Compound  Symmetry  System  Functional  Remark  Result  experimental value
Ba2HfPbO6  I4/m  -  r2SCAN meta-GGA  doubtful  hole mass (harmonic mean over directions) 2.593 m_e  -
monoclinic In5AlN6  Cm, no. 8  +0.75% strain applied along the [100] axis  GFN1-xTB (tight binding)  -  volume 16.5 Å³ per atom  -
NaLiI6O16  P-4  -  DFT (PBE)  -  lattice constant a 8.091 Å; lattice constant c 6.029 Å; density 4.406 g/cm³; mean distance to the nearest neighbour 1.893 Å; shortest distance from Na to its first shell of neighbours 2.379 Å; longest distance from Na to its first shell of neighbours 2.379 Å  -
4H-ZnS  P63mc  -0.8% biaxial strain in the (10-10) plane  PET-OMat-S+D3(BJ) (machine-learned potential)  -  volume 19.3 Å³ per atom  unstrained ZnS (4-layer polytype, P63mc): volume 19.81 Å³/atom (diffraction)
orthorhombic manganese  Fmmm, no. 69  at 15 GPa  DFT (PBE)  -  volume 10.5 Å³ per atom  Mn (I-43m) at ambient pressure: volume 12.21 Å³/atom (298 K, diffraction)
WVS4  -  sheet, +2.4% biaxial strain in its plane  PBE+SOC  -  work function 5.92 eV  -
rhombohedral HfZr2V2N5  R-3m, no. 166  +1.5% (11-20) biaxial strain  DFT (PBE)  -  density of states within about 0.2 eV of the Fermi level 0.512 states/eV per atom  -
hexagonal WMoS2Se2  P-6m2, no. 187  -  DFT-LDA  -  hole mass (harmonic mean over directions) 0.770 m_e; shear modulus (Hill average) 44.96 GPa; Young's modulus (Hill average) 107.6 GPa; elastic constant C11 230.3 GPa; elastic constant C12 50.84 GPa  -
orthorhombic silicon carbide  Pmm2, no. 25  +2.4% (010) biaxial strain  SevenNet-0 (machine-learned potential)  -  energy relative to the unstrained cell 9.551 meV/atom; mean in-plane stress, positive in tension 5.844 GPa  -
HfNiSi2  Pmn21  -  rSCAN  -  density of states within about 0.2 eV of the Fermi level 0.256 states/eV per atom  -
trigonal ordered HgS0.5Se0.5  P3m1, no. 156  -  PBEsol+D3(BJ)  -  formation energy -0.24 eV per atom  -
molybdenum dibromide dioxide  -  2D slab, under an in-plane biaxial strain of +0.5%  HSE06@PBE  -  ionization potential 7.74 eV  -